| Crystal | Space group | System | Theory | Remark | Result | expt. |
|---|---|---|---|---|---|---|
| orthorhombic Be4 Mg1 S1 Se4 | Imm2, no. 44 | - | PET-MAD-S 1.6 (machine-learned potential) | - | incompressibility 72 GPa | - |
| tetragonal Ba1 O6 Sr1 Zr2 | P4/mmm, no. 123 | +6.75% shear deformation between [100] and [001] | GLLB-SC | doubtful | hole effective mass (harmonic mean over directions) 1.567 mₑ | - |
| rhombohedral Ge1 Si2 Sn2 | R3m, no. 160 | - | MACE-MPA-0 (machine-learned potential) | without LO-TO splitting | maximum zone-center phonon frequency (no LO-TO splitting) 358 cm-1 | - |
| WMoTe4 | Cm | - | WC | - | calculated VBM–CBM gap 0.69 eV | - |
| monoclinic Ga3 In3 N1 Sb5 | Cm, no. 8 | - | PBE | - | formation energy from the elements -0.02 eV per atom | - |
| tetragonal Au4 Br1 N1 | I-4m2, no. 119 | - | PET-MAD-S 1.6 (machine-learned potential) | without LO-TO splitting | maximum zone-center phonon frequency (no LO-TO splitting) 492 cm-1 | - |
| SiO2 | Cc | at 4 GPa | RPBE | - | calculated VBM–CBM gap 6.38 eV | SiO2 (phase not stated) at ambient pressure: band gap 8.95 eV |
| rhombohedral FeF3 | R-3c | +3.38% shear strain between [11-20] and [1-100] | PBEsol | - | mean nearest-neighbor separation 1.932 Å; minimum first-shell distance around F 1.925 Å; longest F–X distance (X = first-shell neighbor) 1.946 Å | - |
| tetragonal Ag1 Nb1 | P4/nmm, no. 129 | +1% (001) biaxial strain, out-of-plane dimension fixed | PBEsol | - | density of states N(E) averaged over approximately E<sub>F</sub> ± 0.2 eV 0.799 states/eV per atom; average Fermi velocity 3.928 10⁵ m/s; strain energy 3.531 meV per atom; mean in-plane normal stress in the tension-positive convention 3.377 GPa | - |
| AgZr2 | Fmmm | - | EAM (force field) | doubtful: it relaxed to a cell whose proportions differ from the given one's by over 8% | average volume per atom 21.4 Å^3/atom | AgZr2 (I4/mmm): volume 21.08 Å³/atom (diffraction) |
| Sr2HfPbO6 | Fm-3m | - | PBEsol | - | average volume per atom 14.4 Å^3/atom | - |
| rhombohedral Bi1 Br1 Hg2 | R-3m, no. 166 | - | MACE-MPA-0 (machine-learned potential) | - | formation energy from the elements -0.12 eV per atom | - |
| monoclinic O6 Si2 Ti1 | C2, no. 5 | -0.75% isotropic strain within the (001) plane | HSEsol | - | calculated lowest direct bandgap 5.999 eV | - |
| InAuS3 | Cc | +1.5% biaxial strain in the (001) plane, other dimensions held | PET-OMAD-S (machine-learned potential) | - | strain energy 1.626 meV per atom; mean in-plane normal stress in the tension-positive convention 0.732 GPa | - |
| PdNb2S3Se3 | Cm | -1.6% uniaxial strain along [010] | vdW-DF2 | - | average volume per atom 23.3 Å^3/atom | - |
| rhombohedral S8 Sn3 W1 | R-3m, no. 166 | -2.4% (0001) biaxial strain, out-of-plane dimension fixed | PBE | - | density of states N(E) averaged over approximately E<sub>F</sub> ± 0.4 eV 0.388 states/eV per atom | - |
| w-boron nitride | - | - | PET-OMat-S (machine-learned potential) | - | arithmetic mean of the Voigt and Reuss shear moduli 376.2 GPa; Young's modulus (Voigt–Reuss–Hill average) 837.2 GPa; elastic tensor component C<sub>11</sub> 910.3 GPa; elastic tensor component C<sub>12</sub> 143.6 GPa; elastic tensor component C<sub>13</sub> 28.09 GPa; elastic tensor component C<sub>33</sub> 1021 GPa | BN (cubic, F-43m): shear modulus 405 GPa (polycrystal, 298 K); BN (hexagonal, P63/mmc): Young's modulus 35 GPa (ceramic, hot-pressed, perpendicular to pressing direction) |
| hexagonal Al5 Cr1 | P6<sub>3</sub>22, no. 182 | +0.75% isotropic strain within the (0001) plane | PBE | - | density of states N(E) averaged over approximately E<sub>F</sub> ± 0.4 eV 0.324 states/eV per atom; strain energy 1.193 meV per atom; mean in-plane normal stress in the tension-positive convention 1.774 GPa | - |
| cubic Au1 In1 Mn1 Ni1 | F-43m, no. 216 | +3.38% shear deformation between [110] and [001] | MACE-MPA-0 (machine-learned potential) | - | strain energy 2.558 meV per atom; τ<sub>shear</sub> 1.492 GPa | - |
| rhombohedral caesium oxide | R-3m, no. 166 | - | PBE0@PBE | - | calculated lowest direct bandgap 3.039 eV | smallest direct gap 2.2 eV (powder, 4.2 K, optical absorption) |
| TaSbSe5 | I4mm | - | PBE | doubtful: it includes the strain energy of another functional's geometry | formation energy from the elements 0.06 eV per atom | - |
| BHfN2Cl | I-4m2 | - | PBEsol | without LO-TO splitting | maximum zone-center phonon frequency (no LO-TO splitting) 1648 cm-1 | - |
| tetragonal I1 Sc1 Se2 Sn1 | I-4m2, no. 119 | uniaxial [001] strain of +2% | PBE | - | average volume per atom 34.5 Å^3/atom | - |
| rhombohedral copper antimony diselenide | R3m, no. 160 | - | optB88-vdW | - | average volume per atom 27.0 Å^3/atom | - |